DFT results

Formula & Symmetry & System & Theory & ΔE$_f$ [eV per atom] & experimental value \\
\hline
tantalum carbide (TaC) & P6$_3$/mmc & starting from the NiAs-type structure & LDA & -0.30 & TaC (Fm-3m): formation enthalpy -144.1 kJ/mol (compiled thermochemical value) \\